Computed values

When LuCuIn3 (I4mm) is calculated with DFT-r2SCAN, the ρ0λ along c is 49.58 10⁻¹⁶ Ω m².
We ran DFT-PBEsol on Cs2PdF6 (P-3m1) (at 5 GPa) and found that its calculated lowest direct bandgap is 2.297 eV.
We ran DFT-r2SCAN on BeZn3S4 (I-42m) and found that its atomic volume is 18.1 Å^3/atom.
We ran MACE-MPA-0 (machine-learned potential) on ScNiSn (F-43m) and found that its lowest Γ-point phonon frequency excluding acoustic modes (imaginary reported as negative) is 157.9 cm-1.
When VNb2CN2 (I4/mmm) is calculated with DFT-PBEsol, the average DOS within approximately ±0.2 eV of the Fermi level is 0.571 states/eV per atom, the polycrystalline shear modulus in the Voigt-Reuss-Hill approximation is 155.6 GPa, the Young's modulus E in the Hill approximation is 391.6 GPa, the elastic constant C11 is 570.4 GPa, the elastic constant C12 is 276.9 GPa and the elastic constant C13 is 110.2 GPa.
When RbTcF6 (Fm-3m) is calculated with SevenNet-0 (machine-learned potential), the lowest Γ-point phonon frequency excluding acoustic modes (imaginary reported as negative) is 28.95 cm-1.
We ran DFT-HSE06 on TaZrMoP3 (R3) (remark: doubtful: it includes the strain energy of another functional's geometry) and found that its ΔEf is -1.06 eV/atom.
We ran DFT (LDA) on As2O3 (P31c) (at 10 GPa) and found that its calculated band gap is 2.30 eV. In the lab, As2O3 (phase not stated) at ambient pressure shows a band gap of 4.0 eV (approximate value).
We ran DFT-HSE06 on YZrN2 (C2/m) and found that its calculated band gap is 0.00 eV.
We ran PBEsol+DMFT on WCo2Ni (P4/mmm) (on the lattice of TiCo2Ni) and found that its largest lasting magnetic moment of any d shell in the paramagnetic regime is 0.104 Bohr magnetons, its largest equal-time local magnetic moment of any d shell is 1.466 Bohr magnetons and its effective mass enhancement is 1.254.
When zinc-blende CuBr (at 1.5 GPa) is calculated with DFT-PBEsol, the atomic volume is 21.3 Å^3/atom. Measurements on CuBr (F-43m) at ambient pressure find a volume of 23.03 Å³/atom (diffraction).
We ran HLE17 on Ca4Mg2BiAsSb2 (Pm) and found that its CBM effective mass is 0.35 mₑ.
We ran DFT-PBEsol on Ca2AuCu3 (Cm) (on the lattice of Ca2AuZn3) and found that its average DOS within approximately ±0.2 eV of the Fermi level is 0.390 states/eV per atom, its direction-averaged Drude plasma frequency is 4.830 eV and its direction-averaged ρλ is 15.09 10⁻¹⁶ Ω m².
We ran DFT-HSE06 on ZrWCoSi2 (I-4m2) (+3% biaxial strain in the (110) plane) and found that its lowest Γ-point phonon frequency excluding acoustic modes (imaginary reported as negative) is 99.75 cm-1.
When BeZnS2 (Pmn2_1) is calculated with DFT (LDA), the atomic volume is 16.0 Å^3/atom.
When Sc2PdCuAl4 (Amm2) (on the lattice of Y2PdCuAl4) is calculated with r²SCAN+SOC, the average DOS within approximately ±0.2 eV of the Fermi level is 0.319 states/eV per atom.